Simulation summary

Zr3Nb2C5 (space group No. 139), P = 20 GPa | GGA-PBE | atomic volume 11.5 Å^3/atom
Pb2AlNbO6 (space group No. 123), (001) plane strained biaxially by +1.5% | LDA | lattice strain perpendicular to the (001) planes -1.112 %
Co3Ni5Si8 (space group No. 6) | GGA-PBE | min. Co–1NN distance 2.256 Å | largest Co–ligand distance in the first coordination shell 2.735 Å
Ti2NiAl5 (space group No. 3) | PET-OMat-S (machine-learned potential) | formation enthalpy -0.24 eV atom⁻¹
Ni2AgGe (space group No. 225), constrained to the Ni2ZnGe lattice | RPBE | net magnetic moment μ 0.00 μB/atom
CdZnO2 (space group R3m) | GGA-PBE | atomic volume 14.6 Å^3/atom
AlInGa4P4As2 (space group Cm), -1% biaxial strain in the (100) plane | GGA-PBEsol | calculated minimum direct band gap 1.306 eV
MnBiSbTe4, free-standing 2D crystal, +1.2% equibiaxial in-plane strain | r²SCAN+rVV10 | E_vac − E_CBM 4.15 eV
2H-WSSe, (0001) plane strained biaxially by +2% | GW (G₀W₀@PBE) | calculated bandgap energy 1.13 eV; vs experimental value: WSSe (P3m1): optical gap 1.9 eV (film, 1 layer, 0 K, photoluminescence)
α-quartz SiO2, (0001) plane strained biaxially by -0.5% | GGA-PBE (remark: doubtful) | hole effective mass (harmonic mean over directions) 3.440 m_e
B2 PdAl (space group Pm-3m) | r²SCAN | electronic density of states near the Fermi level (within about 0.2 eV) 0.300 states/eV per atom | average Fermi velocity 10.41 10⁵ m/s | GH 59.96 GPa | modulus of elasticity (Hill average) 161.2 GPa | single-crystal elastic constant C11 214.9 GPa | single-crystal elastic constant C12 152.2 GPa
InS, free-standing 2D crystal, -0.5% equibiaxial in-plane strain | LDA | E_vac − E_CBM 3.99 eV
Cs2PtCl6 (space group No. 225) | GGA-PBE | lattice constant a 10.58 Å | ρ_calc 3.774 g/cm^3 | average nearest-neighbor distance 2.664 Å; vs experimental value: a = 10.215 Å (cubic), density 4.197 g/cm³
Sn3As2 (space group No. 224) | PET-OMat-S (machine-learned potential) | atomic volume 31.6 Å^3/atom
MgCd2ZnS4 (space group No. 6), (001) plane strained biaxially by -1.2% | PET-OMat-S (machine-learned potential) | strain-induced change in total energy 1.797 meV/atom | ⟨σ∥⟩ (tension positive) -1.024 GPa
RuNiSi2 (space group No. 31) | LDA | formation enthalpy -0.64 eV atom⁻¹
rock-salt YbSe, biaxially strained by +3% in the (001) plane, cell otherwise fixed | PET-OMat-S+D3(BJ) (machine-learned potential) | strain-induced change in total energy 27.33 meV/atom | ⟨σ∥⟩ (tension positive) 6.137 GPa
Na2TaNbO6 (space group No. 146), +1% [0001] uniaxial strain | HSE06@PBE | calculated bandgap energy 4.60 eV
ordered Ga0.5Al0.5 (space group No. 166), biaxially strained by -3% in the (0001) plane, cell otherwise fixed | GGA-PBEsol (remark: doubtful: the k-mesh, or the interpolation on it, may be too coarse) | strain-induced change in total energy 15.92 meV/atom | ⟨σ∥⟩ (tension positive) -5.027 GPa
RbKH4N2 (space group Pm), +0.75% uniaxial strain along [100] | LDA | lattice constant a 4.588 Å | b-axis lattice constant 3.678 Å | c-axis length 6.087 Å | ρ_calc 2.559 g/cm^3 | average nearest-neighbor distance 1.467 Å | min. K–1NN distance 2.767 Å
Fe3Co4Ni5 (space group No. 25) | GGA-PBEsol | electronic density of states near the Fermi level (within about 0.4 eV) 0.887 states/eV per atom | spin polarisation near the Fermi level -45.06 % | maximum local spin moment 2.739 Bohr magnetons
ordered Sn0.25Si0.25Ge0.5 (space group No. 156), ε = +2.4% along [11-20], all other strain components zero | r²SCAN | strain-induced change in total energy 5.527 meV/atom | stress along the uniaxial loading direction (positive for tension) 2.847 GPa
Cd2Si2Sb3I3 (space group No. 8) | LDA | electronic density of states near the Fermi level (within about 0.2 eV) 0.357 states/eV per atom
hexagonal close-packed Ti | LDA | electronic density of states near the Fermi level (within about 0.2 eV) 1.126 states/eV per atom
Cs2Ge2Cl3Br3 (space group No. 8), (001) plane strained biaxially by +2.4% | GGA-PBEsol | hole effective mass (harmonic mean over directions) 0.057 m_e
Cs2PbZnBr6 (space group Pmm2) | SevenNet-l3i5 (machine-learned potential) | atomic volume 39.1 Å^3/atom
CuPt-ordered In0.5Ga0.5As, (0001) plane strained biaxially by +0.5% | GGA-PBE | minimum optical phonon frequency ω_min at the Γ point (imaginary modes negative) 49.06 cm-1
Hf2SnSiO8 (space group I-4m2), +2% biaxial strain in the (001) plane | r²SCAN | atomic volume 12.2 Å^3/atom
SnGeSb4Se8 (space group No. 12) | rVV10 | ρ_calc 5.622 g/cm^3 | average nearest-neighbor distance 2.866 Å | lattice constant a 26.07 Å | b-axis lattice constant 4.142 Å | c-axis length 7.199 Å | angle between the a and c axes of the conventional cell 95.41 deg
InH2F (space group P4/mmm), +1.5% uniaxial strain along [001] | PET-OMat-S (machine-learned potential) | atomic volume 15.8 Å^3/atom
ordered Sn0.5Ge0.5O (space group No. 36) | vdW-DF-cx | atomic volume 16.0 Å^3/atom
CdCu3S4 (space group No. 156) | LAK | calculated bandgap energy 0.00 eV